DFT results

PbFCl-type gadolinium oxychloride; r2SCAN+rVV10; magnetic moment 0.00 μB per atom
GeVZr (space group I4/mmm); DFT (r2SCAN); maximum on-site magnetic moment 1.26 Bohr magnetons; magnetisation μ_0M 0.00 T; Fermi-level spin polarization magnitude 0.00 %; lowest energy among non-FM spin configurations, referenced to FM -48 meV per magnetic atom
AlNiSe₇Y₃ (space group P6₃); DFT (r2SCAN); E_f -1.62 eV atom⁻¹
rhombohedral NiO₃Pr(101̄4) slab; DFT (r2SCAN); surface energy 1.35 J/m^2
GeHgLi₂S₂Se₂ (space group C2); hybrid DFT (HSE06); calculated bandgap 2.27 eV
Fe2GeO4 (space group Fd-3m); r2SCAN+U; energy gain of the lowest magnetic state found (collinear or noncollinear) over the trial's own order 0.0 meV per magnetic atom; frozen-geometry noncollinear (NCL) energy gain 0.0 meV per magnetic atom; noncollinear stabilization energy relative to the most stable collinear configuration 0.0 meV per magnetic atom; energy gain of noncoplanar order over the lowest coplanar or collinear state 0.0 meV per magnetic atom; stabilization energy of the lowest collinear or noncollinear state relative to the ferromagnet 3 meV per magnetic atom; magnetisation μ₀M with spins free to rotate 0.00 T
CsPrTe₃Zn (space group Cmcm); HSE06+D3; bulk modulus calculated with the HSE06 hybrid functional 22 GPa; G_HSE06 14 GPa; E (HSE06) 35 GPa; mean sound velocity v_m 1.753 km/s; minimum single-crystal shear modulus G_min 6.0 GPa
NiAs-type iron monoantimonide; DFT (r2SCAN); mass density 7.99 g cm⁻³; E_hull (compound itself excluded from the hull) 90 meV per atom; cohesion energy 3.52 eV atom⁻¹; total DOS at the Fermi energy 0.51 per eV per atom [experimental value: density = 8.05 g/cm³ (hexagonal, X-ray diffraction)]
LaPS(001) slab (space group Pnma); DFT (r2SCAN); IP 5.10 eV
MnO₆Sm₂Ti (space group P2₁/c); r2SCAN+U; mass density 6.82 g cm⁻³; E_hull (compound itself excluded from the hull) -10 meV per atom
Co₂HgS₄(100) slab (space group Fd3̄m), non-spin-polarized; r2SCAN+rVV10 (remark: may be polar); surface energy 1.01 J/m^2
double perovskite Ba₂NbO₆Sc; G0W0 with spin-orbit coupling; calculated bandgap 4.61 eV
FeSe2 (space group Pbca); DFT (r2SCAN); calculated bandgap 0.95 eV [experimental value: FeSe2 (Pnnm): band gap = 0.9 eV]
spinel ZnIn2O4 (space group Fd-3m); an optimally tuned hybrid (PBE-based, with a spin-orbit correction); calculated direct–fundamental bandgap difference (optimally tuned hybrid functional) 0.02 eV
Ta5GaB2 (space group I4/mcm); DFT (r2SCAN); mass density 14.51 g cm⁻³; E_hull (compound itself excluded from the hull) 19 meV per atom; cohesion energy 7.40 eV atom⁻¹; total DOS at the Fermi energy 0.41 per eV per atom
Hf₃Pt₄Sb₄ (space group I4̄2m); DFT (r2SCAN); bulk modulus B_0 128 GPa
BiO₈Sr₆ (space group Fm3̄m); DFT (r2SCAN); shear elastic modulus 51 GPa; modulus of elasticity 128 GPa
HfMo₂Nb₆ (space group C2/m); DFT (r2SCAN); bulk modulus B_0 179 GPa
NaYZrS4 (space group P2/m); DFT (r2SCAN); E_f -1.95 eV atom⁻¹
scandium aluminate perovskite (space group Pnma); r2SCAN, at 300 K with vibrations; r2SCAN volume at 300 K including vibrational effects 9.40 Å³ per atom [experimental value: volume = 9.30 Å³/atom (293 K, diffraction)]
half-Heusler GeInLi (space group F4̄3m); DFT (r2SCAN); atomic volume 21.0 Å³ per atom
Mg6VO8 (space group Fm-3m); hybrid DFT (HSE06); E (HSE06) 262 GPa; shear elastic modulus 108.3 GPa; K_0 151 GPa; minimum single-crystal shear modulus G_min 86.8 GPa; B/G 1.39
Mn (space group I-43m); DFT (r2SCAN); atomic volume 14.3 Å³ per atom [experimental value: volume = 12.21 Å³/atom (298 K, diffraction)]
Li₃Sb₄V₂(101̄2) slab (space group P6₃/mmc); DFT (r2SCAN); surface energy 0.77 J/m^2